First-principles data

crystal & space group & case & functional & result & expt. \\
\hline
CsKBr2 (cesium potassium bromide) & Fm-3m, no. 225 & - & DD-RSH-CAM & theoretical band gap 7.07 eV & - \\
LaCo2In2B & P4/mmm & - & SOGGA & magnetic moment 0.23 μB/atom & - \\
SnB2TiS6 & R-3, no. 148 & -0.5% (0001) biaxial strain & DFT-PBEsol & volume 19.5 Å³/atom & - \\
PbSiO4 & Cmmm, no. 65 & - & DFT-PBEsol & formation energy -1.67 eV/atom & - \\
GaAlAsSb & P3m1, no. 156 & -1.2% (0001) biaxial strain & DFT-PBEsol & energy relative to the unstrained cell 3.659 meV/atom; mean in-plane stress, positive in tension -1.769 GPa & - \\
In3AlP2Sb2 & Pmm2, no. 25 & lattice fixed to that of In3AlP2As2 & DFT (r2SCAN) & theoretical smallest direct gap 0.839 eV & - \\
WMoO6 & R3m & - & AM05 & hole mass (harmonic mean over directions) 1.678 m_e & - \\
orthorhombic barium disilicide & - & - & HISS & theoretical smallest direct gap 1.604 eV & BaSi2 (Pnma): smallest direct gap 1.39 eV (film, 500 nm, 295 K, direct absorption edge from photocurrent spectrum) \\
Nb4CSb2P & P-3m1, no. 164 & - & PET-OMat-S (machine-learned potential) & bulk modulus 148 GPa & - \\
Au2Al intermetallic & Cmc2_1, no. 36 & - & DFT-PBEsol & lowest optical phonon at the zone centre (negative if imaginary) 39.50 cm⁻¹ & - \\
RbTl2CO3F & P2_1/m, no. 11 & - & hybrid DFT (HSE06) & formation energy -1.54 eV/atom & - \\
Cd5HgS4Se2 & C2, no. 5 & - & r2SCAN+D3(BJ) & formation energy -0.66 eV/atom & - \\
nitrogen & C2/c, no. 15 & +2% [001] uniaxial strain & revPBE0 & theoretical band gap 10.43 eV & N2 (Pa-3): optical gap 8.5 eV (film, 6 K, VUV absorption) \\
KNaBaSn intermetallic & F-43m, no. 216 & - & LC-ωPBE & theoretical band gap 5.03 eV & - \\
MgLu3O & Pm-3m & - & PET-OMAD-S (machine-learned potential) & longitudinal speed of sound in a polycrystal 3.696 km/s; transverse speed of sound in a polycrystal 2.036 km/s; elastic Debye temperature 248.6 K & - \\
D022 TaNi3 & I4/mmm & - & BEEF-vdW & volume 12.5 Å³/atom & volume 12.26 Å³/atom (diffraction) \\